Calculated properties

formula; symmetry; case; theory; remark; result; experiment
Al7As6P; R3m; biaxially strained by -1% in the (0001) plane; r²SCAN; -; atomic volume 22.2 Å³ per atom; -
CdGaSc; P-6m2; -; r²SCAN; -; formation energy per atom -0.42 eV atom⁻¹; -
Rh3Tl4; R-3m; -; PET-OMat-S (machine-learned potential); -; bulk modulus B0 87 GPa; -
Sr3Nb2O8; R-3m; -; HSE; -; formation energy per atom -3.03 eV atom⁻¹; -
O2Ti; P6222; P6222 starting geometry; AM05; -; energy relative to the P63/mmc phase 15.24 meV atom⁻¹; -
epsilon-Ag3Sn; Pmmn; +2% biaxial strain in the (100) plane, other dimensions held; HISS; -; theoretical VBM–CBM gap 0.00 eV; unstrained Ag3Sn (Pmmn): band gap 0 eV (a metal, no gap)
BiBrPo; P3m1; -; DFT-LDA; -; me* 0.11 mₑ; -
Sc3IrO6; R-3; -0.5% biaxial strain in the (0001) plane; GGA-PBEsol; -; atomic volume 11.5 Å³ per atom; -
AsGa6P4Sb; C222; fixed In6P4SbAs cell; GFN1-xTB (tight binding); -; "Voigt–Reuss–Hill shear modulus 25.07 GPa; isotropic Young's modulus in the Voigt–Reuss–Hill (VRH) scheme 57.90 GPa; Poisson's ratio from the Hill-averaged bulk and shear moduli 0.155; longitudinal sound velocity vl (polycrystalline) 4.093 km s⁻¹; S-wave velocity of the polycrystalline material 2.617 km s⁻¹; elastic-constant Debye temperature TD 282.2 K"; -
theta-Al2Cu; I4/mcm; -; r2SCAN+D3(BJ); doubtful: it includes the strain energy of another functional's geometry; formation energy per atom -0.15 eV atom⁻¹; formation enthalpy -40.2 kJ/mol (θ)
Al3Ga2N6Na3; P-6; -; revTPSS; -; DOS near EF (about ±0.4 eV) 0.226 states/eV per atom; -
HfNbSe3Te; P3m1; -; r2SCAN+rVV10; -; "C33 41.08 GPa; C44 13.16 GPa; Poisson's ratio from the Hill-averaged bulk and shear moduli 0.212"; -
HfPo; F-43m; -; PET-MAD-S 1.6 (machine-learned potential); -; total energy with respect to the NiAs structure type 822.8 meV atom⁻¹; -
C4H3BrN2; P21/c; at 2 GPa; DD-r2SCANH; -; theoretical VBM–CBM gap 5.62 eV; -
Bi2CoLa4; P21/m; -; DFT-LDA; doubtful: it includes the strain energy of another functional's geometry; formation energy per atom -0.62 eV atom⁻¹; -
Co4FePt6Rh; Pmm2; -; vdW-DF2; doubtful: it includes the strain energy of another functional's geometry; formation energy per atom 0.08 eV atom⁻¹; -
Ga3Ge2Mg3Pt; P-62m; -; r²SCAN; -; atomic volume 17.6 Å³ per atom; -
L12 GaPt3; -; sheared by +2.25% between the [110] and [001] axes; r²SCAN; -; "DOS near EF (about ±0.2 eV) 0.635 states/eV per atom; ⟨vF⟩ 3.648 10⁵ m/s; total energy per atom referenced to zero strain 2.480 meV atom⁻¹; shear stress 2.331 GPa"; -
CsAsCl6; F-43m; -; SCAN; doubtful; hole effective mass (harmonic mean over directions) 2.370 mₑ; -
BaPbHfNbO6; I-4m2; -; GGA-PBEsol; -; atomic volume 13.7 Å³ per atom; -
Mg3SSe2; P3m1; -; PET-OMAD-S+D3(BJ) (machine-learned potential); without LO-TO splitting; maximum zone-center phonon frequency (no LO-TO splitting) 382 cm^-1; -
AlCuTi2; P21/m; -; PET-MAD-S 1.6 (machine-learned potential); without LO-TO splitting; maximum zone-center phonon frequency (no LO-TO splitting) 338 cm^-1; -
ZnMn2GeO6; R3; -; r²SCAN; -; "hole effective mass (harmonic mean over directions) 1.716 mₑ; largest local spin magnetic moment μ_spin 4.411 μB"; -
Sr4Li3AgTe4F4; I-42m; -1% uniaxial strain along [110]; r²SCAN; -; strain averaged over the two transverse directions 0.272 %; -
Au3Ni5; I-4m2; spins ferromagnetic; HSE; -; magnetic moment per atom 0.57 Bohr magnetons per atom; -
CdS2Sn4Te3; I4/mmm; fixed PbSn4S2Te3 cell; r²SCAN; -; "⟨dNN⟩ 2.946 angstrom; average nearest-neighbor distance at the 6-coordinate Cd site 3.121 angstrom"; -
Zr3Au2In; P4/mmm; -; GGA-PBEsol; -; formation energy per atom -0.50 eV atom⁻¹; -
Cd5S3SeTe; R3m; -; SevenNet-l3i5 (machine-learned potential); -; formation energy per atom -0.44 eV atom⁻¹; -
Cu2Lu2PbS6Sr; Amm2; -0.75% strain applied along the [100] axis; HSE; -; "longest Sr–neighbour distance in the first coordination sphere 3.085 angstrom; strain averaged over the two transverse directions 0.159 %"; -
brannerite-type O6V2Zn; -; +2% strain applied along the [001] axis; HSE12; -; theoretical direct gap Eg,dir 4.237 eV; unstrained O6V2Zn (C2/m): smallest direct gap 2.6 eV (powder, diffuse reflectance)
TiCl2; Fmm2; +1% biaxial strain in the (010) plane; rVV10; -; atomic volume 20.0 Å³ per atom; -
AgINi2O6; R3; -; r²SCAN; not the ground state; formation energy per atom -0.63 eV atom⁻¹; -